{"formula": "Ag2In2Se3S", "sg": "C2", "case": "S vacancy", "xc": "DD-RSH-CAM", "transition level above valence band (+2/0) [eV]": 0.57, "transition level below conduction band (+2/0) [eV]": 0.98}
{"formula": "Sc2SeS2", "sg": "Immm, #71", "case": "H_i defect", "xc": "r²SCAN with HSE06 band edges", "transition level above valence band (+1/-1) [eV]": 1.80, "transition level below conduction band (+1/-1) [eV]": 0.32}
{"formula": "BaSb2Se4", "sg": "P21/c, #14", "case": "V_Se defect, 4e site (0.23, 0.16, 0.57)", "xc": "r²SCAN+rVV10 with HSE06 band edges", "remark": "further charges may be stable", "zero phonon line (electron capture at charge +1) [eV]": 0.99, "relaxation energy (electron capture at charge +1) [eV]": 0.47, "mean phonon energy (electron capture at charge +1) [meV]": 12, "lower bound on the Huang Rhys factor (electron capture at charge +1)": 39.7, "classical barrier to nonradiative capture (electron capture at charge +1) [eV]": 0.14, "emission peak if radiative (electron capture at charge +1) [eV]": 0.52}
{"formula": "Ti2CrRh (001)", "sg": "P4/mmm, #123", "case": "top layer a half-occupied layer of Rh, then Ti", "xc": "r2SCAN", "tensile surface stress averaged over directions [N/m]": 1.6}
{"formula": "Fe2Co3Ni2", "sg": "C2/m", "case": "(100) surface, ending in Fe over Co", "xc": "r2SCAN", "work function [eV]": 4.09}
{"formula": "Ba6BiSe4 (130)", "sg": "Cmcm, #63", "case": "top layer a half-occupied layer of BaBi, then Ba", "xc": "r²SCAN+rVV10", "tensile surface stress averaged over directions [N/m]": 0.3}
{"formula": "sapphire (aluminum(III) oxide)", "case": "H_i-Mg_Al pair", "xc": "HSE06", "binding energy (positive if they attract) (Fermi level at the valence band's top) [eV]": 0.59, "binding energy (positive if they attract) (Fermi level at mid-gap) [eV]": 0.75, "binding energy (positive if they attract) (Fermi level at the conduction band's bottom) [eV]": -0.33, "binding energy (positive if they attract) (between neutral defects) [eV]": 6.12}
{"formula": "ε-indium(II) selenide (0001)", "case": "top layer Se, then In, from the bulk band edges", "experimental value": "InSe (layered, R3m): electron affinity 4.45 eV (few layers)", "xc": "HSE06", "electron affinity [eV]": 4.54}
{"formula": "La2CuAl7 (100)", "sg": "P4mm, #99", "case": "top layer LaAl4, then LaCuAl3 and, on the other side, top layer LaCuAl3, then LaAl4", "xc": "r2SCAN", "mean surface energy [J/m²]": 1.12, "mean tensile surface stress averaged over directions [N/m]": 1.6}
{"formula": "fergusonite lanthanum orthoniobate", "sg": "C2/c, #15", "case": "La_i defect", "xc": "r²SCAN with HSE06 band edges", "zero phonon line (hole capture at charge +2) [eV]": 3.52, "relaxation energy (hole capture at charge +2) [eV]": 1.10, "mean phonon energy (hole capture at charge +2) [meV]": 59, "lower bound on the Huang Rhys factor (hole capture at charge +2)": 18.6, "classical barrier to nonradiative capture (hole capture at charge +2) [eV]": 1.33, "emission peak if radiative (hole capture at charge +2) [eV]": 2.42}
{"formula": "Hf4FeIr3", "sg": "I4/mmm, #139", "xc": "r2SCAN", "theoretical band gap [eV]": 0.00}
{"formula": "Nb9O21(PO4)", "sg": "I-4, #82", "case": "N_O defect, Wyckoff site 8g, x = 0.05, y = 0.12, z = -0.0", "xc": "r²SCAN with HSE06 band edges", "remark": "By its imaginary polar vibration the perfect crystal would distort at 0 K, and these numbers are for the undistorted form", "transition level above valence band (+3/+2) [eV]": 1.71, "transition level below conduction band (+3/+2) [eV]": 1.98}
{"formula": "Hf2Nb2C3", "sg": "C2/m", "xc": "r2SCAN", "theoretical band gap [eV]": 0.00}
{"formula": "yttrium hexacyanocobaltate(III)", "sg": "P63/mmc, #194", "case": "(0001) face, top layer a half-occupied layer of Co, then 3 C", "xc": "r2SCAN", "mean surface energy [J/m²]": 0.89, "filled surface states above valence top [eV]": 2.79, "empty surface states below conduction bottom [eV]": 1.67, "mean tensile surface stress averaged over directions [N/m]": 0.2}
{"formula": "pyrite FeS2", "sg": "Pa-3", "case": "(111) surface, ending in 3 S over S, from the bulk band edges", "xc": "HSE06", "electron affinity [eV]": 5.20}
{"formula": "barium metaantimonate", "sg": "P-31m, #162", "case": "V_O defect, defect formation energy minimized over growth conditions", "xc": "r²SCAN with HSE06 band edges", "formation energy with Fermi level in mid gap [eV]": 1.19}
{"formula": "Ag2MgInF7 (013)", "sg": "Imma, #74", "case": "top layer 2 F, then F, from the bulk band edges", "xc": "HSE06", "electron affinity [eV]": 4.32}
{"formula": "zinc germanium dinitride (010)", "sg": "P21/c, #14", "case": "top layer ZnGeN2, then ZnGeN2", "xc": "r2SCAN", "theoretical gap at face [eV]": 1.93}
{"formula": "YIrSi (100)", "sg": "Pnma, #62", "case": "top layer 2 Y, then Ir", "xc": "r2SCAN", "work function [eV]": 3.20}
{"formula": "Zn2TeSe", "sg": "P3m1, #156", "case": "N_Te defect, defect formation energy minimized over growth conditions", "xc": "r²SCAN+rVV10 with HSE06 band edges", "formation energy with Fermi level at valence band top (charge 0) [eV]": 2.06, "formation energy with Fermi level at valence band top (charge -1) [eV]": 2.14}
{"formula": "NaCl-type indium monoarsenide (110)", "case": "top layer a half-occupied layer of InAs, then InAs", "experimental value": "InAs (F-43m): surface energy 0.43 J/m² (single crystal, (110) face, indentation)", "xc": "r2SCAN", "surface energy [J/m2]": 0.53}
{"formula": "chalcopyrite AISe (102)", "sg": "I-42d, #122", "case": "top layer AgInSe2, then AgInSe2, from the bulk band edges", "xc": "r²SCAN+rVV10", "ionization energy [eV]": 5.62}
{"formula": "ordered zinc-blende InGaAs2", "case": "Ni hopping between interstitial positions, q=0", "xc": "RPA+ on r²SCAN's orbitals", "migration barrier (in all three dimensions) [eV]": 0.53}
{"formula": "zirconium triselenide (10-1)", "sg": "P21/m, #11", "case": "top layer Se, then 2 Se, from the bulk band edges", "xc": "HSE06", "ionization energy [eV]": 5.53}
{"formula": "BaHo2PdO5 (110)", "sg": "P4/mbm, #127", "case": "top layer a half-occupied layer of Ba2O2, then Ho", "xc": "r2SCAN", "outer atoms move out from slab middle (O) [Å]": -0.03}
{"formula": "MgBe2N2 (10-11)", "sg": "P-3m1, #164", "case": "top layer Be, then N", "xc": "r2SCAN", "surface energy [J/m2]": 1.22}
{"formula": "Ag3P11", "sg": "Cm", "case": "P vacancy, site 4b at 0.33 0.28 0.27", "xc": "r²SCAN with HSE06 band edges", "remark": "further charges may be stable", "transition level above valence band (+1/-1) [eV]": 0.86, "transition level below conduction band (+1/-1) [eV]": 0.58}
{"formula": "thortveitite-type Mg2As2O7", "sg": "C2/m", "case": "(110) surface, ending in 2 O over Mg, from the bulk band edges", "xc": "r2SCAN", "ionization energy [eV]": 8.08}
{"formula": "Cd2Sn2SbP3", "sg": "C2, #5", "case": "V_P defect, 2b position, fractional coordinates 0, 0.77, 0.5", "xc": "r²SCAN+rVV10 with HSE06 band edges", "remark": "further charges may be stable", "transition level above valence band (0/-1) [eV]": 0.09, "transition level below conduction band (0/-1) [eV]": 0.71}
{"formula": "Sr3Ru4Ga4 (211)", "sg": "I-43m, #217", "case": "top layer Ga, then 2 Ga and, on the other side, top layer SrRuGa, then 2 Ru", "xc": "r2SCAN", "mean surface energy [J/m²]": 1.34, "mean tensile surface stress averaged over directions [N/m]": 1.3}
{"formula": "inverse spinel magnesium orthostannate", "sg": "Imma, #74", "case": "Cl_O defect, 8h position, fractional coordinates 0, 0.02, 0.24", "xc": "r²SCAN with HSE06 band edges", "remark": "further charges may be stable", "unpaired electrons (charge +1)": 0.00, "unpaired electrons (charge 0)": 1}
{"formula": "Sr3CaMnO6 (11-20)", "sg": "R-3c, #167", "case": "top layer 2 Sr, then 2 O, from the bulk band edges", "xc": "r²SCAN+U", "electron affinity [eV]": 0.90}